DFT results

ordered Ga0.25Al0.75 (No. 65), point defect Si_Al (next to 8 Al and 4 Ga), 1 in 24 by DFT (PBEsol) -> a 5.641 angstrom, b 8.195 angstrom, c 2.828 angstrom, average nearest-neighbor distance at the 12-coordinate dopant site 2.842 angstrom, relative variation of the volume per atom -0.350 %
cubic BaZrO3 by DFT (PBE) -> a 4.229 angstrom; vs experiment: a = 4.19 Å (cubic perovskite, 295 K, powder XRD)
ordered CdS0.2Te0.8 (No. 8), point defect P_Te (site 1 of 4), 1 in 12 by DFT (r2SCAN) -> a 7.782 angstrom, b 4.495 angstrom, c 18.73 angstrom, average nearest-neighbor distance at the 4-coordinate dopant site 2.508 angstrom, relative variation of the volume per atom -2.186 %
ordered CsGaBr1.5Cl1.5 (No. 42) by DFT (PBEsol) -> a 10.38 angstrom, b 10.85 angstrom, c 10.65 angstrom, mass per unit volume 4.163 g/cm^3, mean distance to the closest neighbouring atom 2.750 angstrom, shortest nearest-neighbor distance 2.385 angstrom
PtNi2 (P-3m1), Al substituting for Ni, 25% Al by DFT (PBEsol) -> a 2.695 angstrom, c 6.072 angstrom, average nearest-neighbor distance at the 12-coordinate dopant site 2.598 angstrom, relative variation of the volume per atom 3.616 %
C15 ScNi2, point defect Al_Ni, 1 in 16 by DFT (PBEsol) -> a 6.853 angstrom, average nearest-neighbor distance at the 6-coordinate dopant site 2.411 angstrom, relative variation of the volume per atom 1.684 %
Y2Ga2AlInN6 (P1) by DFT (PBE) -> a 5.377 angstrom, b 6.004 angstrom, c 6.020 angstrom
NbVO5 (No. 9), point defect N_O (site 3 of 5), 10% N by DFT (PBEsol) -> a 12.40 angstrom, b 4.799 angstrom, c 5.475 angstrom, mean shortest interatomic distance from the doping site 1.828 angstrom, relative variation of the volume per atom 0.996 %
NbWS4 (No. 187), point defect Ta_Nb, 25% Ta by PBE+D3(BJ) -> a 3.227 angstrom, c 12.01 angstrom, average nearest-neighbor distance at the 6-coordinate dopant site 2.446 angstrom, relative variation of the volume per atom 0.094 %
NbCo3 (No. 194), Nb-site vanadium, 25% V by DFT (PBE) (remark: doubtful) -> a 5.142 angstrom, c 4.141 angstrom, average nearest-neighbor distance at the 12-coordinate dopant site 2.554 angstrom, relative variation of the volume per atom -0.971 %
TaNb2CN2 (No. 71) by DFT (PBE) -> a 3.138 angstrom, b 4.438 angstrom, c 9.450 angstrom, mass per unit volume 10.27 g/cm^3, mean distance to the closest neighbouring atom 2.194 angstrom, shortest nearest-neighbor distance 2.176 angstrom
Fe2CoAu (Pmmm) by DFT (PBE) -> a 2.748 angstrom, b 3.509 angstrom, c 5.502 angstrom, mass per unit volume 11.51 g/cm^3, mean distance to the closest neighbouring atom 2.482 angstrom, shortest nearest-neighbor distance 2.338 angstrom
ordered InTe0.5Se0.25S0.25 (No. 156), point defect Bi_Se, 1 in 4 by PBE+D3(BJ) -> a 4.189 angstrom, c 16.85 angstrom, average nearest-neighbor distance at the 3-coordinate dopant site 2.859 angstrom, relative variation of the volume per atom 1.303 %
ordered In0.5Ga0.5Se0.75Te0.25 (No. 156) by PBE+D3(BJ) -> a 3.966 angstrom, c 16.57 angstrom
Ga5N2P2As (No. 160), point defect Mg_Ga (site 4 of 5), 20% Mg by DFT (PBE) -> a 3.581 angstrom, c 47.53 angstrom, mean shortest interatomic distance from the doping site 2.029 angstrom, relative variation of the volume per atom -0.365 %
Ti2ZrN3 (No. 139), point defect Sn_Ti, 1 in 10 by DFT (PBEsol) -> a 3.105 angstrom, c 13.10 angstrom, average nearest-neighbor distance at the 6-coordinate dopant site 2.206 angstrom, relative variation of the volume per atom 2.276 %
ordered Mg0.25Cd0.25Zn0.5O (No. 160) by DFT (PBEsol) -> a 3.291 angstrom, c 32.85 angstrom
In2GaAs2Sb (No. 156) by DFT (PBEsol) -> a 4.310 angstrom, c 21.24 angstrom
ScNbSi2 (No. 26) by DFT (PBE) -> a 3.731 angstrom, b 5.187 angstrom, c 6.787 angstrom
Ge3C (P-4m2) by DFT (PBE) -> a 3.644 angstrom, c 5.297 angstrom
GaAl2N3 (No. 156) by DFT (PBEsol) -> a 3.125 angstrom, c 7.655 angstrom
marcasite-type RuP2 (Pnnm) by DFT (PBEsol) -> a 5.103 angstrom, b 5.869 angstrom, c 2.862 angstrom, mass per unit volume 6.317 g/cm^3, mean distance to the closest neighbouring atom 2.271 angstrom, average distance d_avg from Ru to the 6 nearest atoms 2.353 angstrom; vs experiment: a = 5.117, b = 5.891, c = 2.871 Å (diffraction, on the paper's own axes), density 6.256 g/cm³ (loellingite, 298 K)
CdZnW2O8 (P2), F substituting for O (site 2 of 4), 12.5% F by DFT (PBEsol) -> a 4.841 angstrom, b 5.802 angstrom, c 5.175 angstrom, average nearest-neighbor distance at the 4-coordinate dopant site 2.291 angstrom, relative variation of the volume per atom 2.587 %
CdP2 (No. 98), point defect Ag_Cd, 12.5% Ag by DFT (r2SCAN) -> a 7.726 angstrom, c 4.468 angstrom, average nearest-neighbor distance at the 4-coordinate dopant site 2.563 angstrom, relative variation of the volume per atom -0.879 %